ordered Ge0.25Si0.75O2 (Cmmm), neutral germanium-on-silicon antisite (site 1 of 2), 48-atom host supercell
functional: PBE
average displacement of first-nearest-neighbor atoms away from the defect site: 0.075 angstrom
maximum change in position of a host atom: 0.083 angstrom

potassium sodium cobalt fluoride K2NaCoF6 (F-43m)
functional: PBEsol
remark: doubtful: the cell and its end members may not have kept one structure
K3CoF6–Na3CoF6 mixing energy (Fm-3m endmembers as reference): 56.34 meV per atom

alpha-Bi2Pd (001) surface, thickness t = 11.2 Å
functional: PBE
electron work function: 4.11 eV

NbWAl6 intermetallic (Cmmm)
functional: PBE+rVV10L
remark: doubtful
electronic density of states near the Fermi level (within about 0.4 eV): 0.344 states/eV per atom

zinc blende aluminum arsenide (F-43m)
functional: PET-OMat-S+D3(BJ) (machine-learned potential)
average volume per atom: 22.8 Å^3/atom
experiment: volume 22.67 Å³/atom (diffraction)

TiSiC2 (P3m1), phosphorus-on-carbon substitution (site 4 of 6), site fraction 1/18
functional: PBE
max. atomic spin moment ms: 0.147 μ_B

Ge2CO2 (I-4m2), chlorine-on-oxygen substitution, -0.5% biaxial strain in the (001) plane (indexed on the ordered cell), 1 in 10
functional: r²SCAN+D3(BJ)
theoretical largest Eg near the Fermi energy: 1.938 eV
theoretical gap between the highest occupied and lowest unoccupied levels: 0.000 eV

ordered PbSe0.5Te0.5 (11-20) surface (R-3m), thickness t = 9.0 Å
functional: HSEsol
theoretical energy gap: 1.51 eV
experiment: bulk PbSe0.5Te0.5 (alloy, Fm-3m): band gap 0.3 eV (300 K, optical gap)

β-mercury sulfide (110) surface, thickness t = 18.7 Å
functional: HSE06
theoretical minimum direct band gap: 0.984 eV
experiment: HgS (F-43m): optical gap 0.54 eV (film, absorption edge from transmission and reflection)

InGa3P4 (Cm)
functional: PBEsol
electron effective mass m*: 0.11 m₀

Li6AsPO8 (Pm)
functional: r2SCAN
average volume per atom: 10.0 Å^3/atom

Hf3ZrO8 (I-42m)
functional: PBEsol
HfO2–ZrO2 mixing energy (P42/nmc endmembers as reference): 0.327 meV per atom